Calculations on W3MoSe6Te2 [Pmm2] with DFT-r2SCAN yield a calculated band gap of 0.85 eV.

Calculations on B2 AgLa with DFT-PBE yield a heat of formation of -0.27 eV per atom.

Calculations on Zn4SiS6 [Cc] with DFT-PBEsol yield a heat of formation of -0.71 eV per atom.

With DFT-r2SCAN, we obtain for SnWNi2 [Fm-3m, cubic] a volume of 14.0 A^3/atom.

Calculations on TiWS3Se [P3m1, trigonal] (at 4.5 GPa) with rev-vdW-DF2 yield an a-axis length of 3.262 Å, a lattice parameter c of 11.43 Å, a D_calc of 6.419 g/cm³, a nearest-neighbor distance averaged over all atoms of 2.424 Å, a shortest center-to-vertex distance in the S coordination polyhedron of 2.386 Å and a first-shell S bond distance (max.) of 2.413 Å.

With PBE+D3(BJ), we obtain for trigonal Se ((10-10)-plane biaxial strain: -2.4%) (remark: doubtful) an average ε∞ of 20.57. When unstrained Se (P3121) is measured, the electronic permittivity is 13.3 (along c, 298 K, crystalline).

Calculations on GaLuO3 [P6_3/mmc, hexagonal] ((0001)-plane biaxial strain: +1%) with PET-OMAD-S (machine-learned potential) yield a strain energy per atom of 1.867 meV atom⁻¹ and a mean in-plane normal stress in the tension-positive convention of 2.243 GPa.

With rev-vdW-DF2, we obtain for CdSn2O3 [P4/nmm, tetragonal] an average DOS within approximately ±0.4 eV of the Fermi level of 0.207 states/eV per atom.

Calculations on TaScO4 [Cmc2_1, orthorhombic] (at 10 GPa) with DFT-PBEsol (remark: doubtful) yield a me* of 1.75 m_0.

Calculations on NbP [P-6m2] (+1% biaxial strain in the (0001) plane) with DFT-PBE yield an average DOS within approximately ±0.2 eV of the Fermi level of 0.281 states/eV per atom, an average Fermi velocity of 3.168 10⁵ m/s, a strain energy per atom of 2.772 meV atom⁻¹ and a mean in-plane normal stress in the tension-positive convention of 2.535 GPa.

With DFT-PBE, we obtain for Be4Se3S [P-43m, cubic] ((111)-plane biaxial strain: -1%) a strain energy per atom of 2.064 meV atom⁻¹ and a mean in-plane normal stress in the tension-positive convention of -1.979 GPa.

Calculations on WMoAl10 [P312] (+3.38% shear strain between [11-20] and [1-100]) with PET-OMAD-S (machine-learned potential) yield a strain energy per atom of 4.798 meV atom⁻¹ and a shear stress of 3.126 GPa.

Calculations on MoW2NbS8 [P3m1, trigonal] with DFT (LDA) (remark: doubtful: it includes the strain energy of another functional's geometry) yield a heat of formation of -1.07 eV per atom.

Calculations on CuAu-I ordered GaInAs2 with AM05 (remark: doubtful: the k-mesh, or the interpolation on it, may be too coarse) yield a longitudinal wave speed cL in a polycrystal of 4.317 km s⁻¹, a polycrystalline transverse sound velocity of 2.401 km s⁻¹ and a Debye temperature derived from elastic moduli of 268.8 K.

Calculations on Nb3C2 [P6_3/mmc, hexagonal] with LAK yield an average DOS within approximately ±0.2 eV of the Fermi level of 0.578 states/eV per atom.

With DFT (LDA), we obtain for an ultrathin sheet of GeBi2Te4 (remark: doubtful) an electron affinity of 4.95 eV.

Calculations on zinc-blende ZnS [F-43m] with GW (G0W0@PBE) yield a calculated direct band gap of 3.375 eV. In the lab, it shows a band gap of 3.7 eV (zincblende, 300 K).

Calculations on MoSSe [P-3m1, trigonal] with r²SCAN+rVV10 yield a calculated band gap of 0.85 eV. When MoSSe (P3m1) is measured, the band gap is 1.96 eV (film, 1 layer, 13 K, scanning tunnelling spectroscopy).

Calculations on SnSi4C5 [I-4m2, tetragonal] with DFT-PBE yield a Debye temperature derived from elastic moduli of 880.1 K.

With DFT-PBEsol, we obtain for SnInCu [I4mm, tetragonal] a volume of 20.1 A^3/atom.

Calculations on TiCs4GeCl12 [R-3m, rhombohedral] (at 8 GPa) with DFT-PBE yield a me* of 0.85 m_0.

With PW91, we obtain for B2 MnNi [Pm-3m, cubic] an average DOS within approximately ±0.2 eV of the Fermi level of 0.770 states/eV per atom, an average Fermi velocity of 3.223 10⁵ m/s, a spin polarization around the Fermi energy of -62.83 % and a largest on-site spin moment of 3.491 μ_B.

With DFT-PBE, we obtain for wurtzite MgTe [P6_3mc, hexagonal] a lowest q = 0 optical phonon frequency ν_opt (minus sign if imaginary) of 39.32 cm-1.

Calculations on LaSb5O12 [R-3m, rhombohedral] ((0001)-plane biaxial strain: +1.2%) with DFT-PBEsol yield a relative change in the (0001) interplanar spacing of -0.782 %.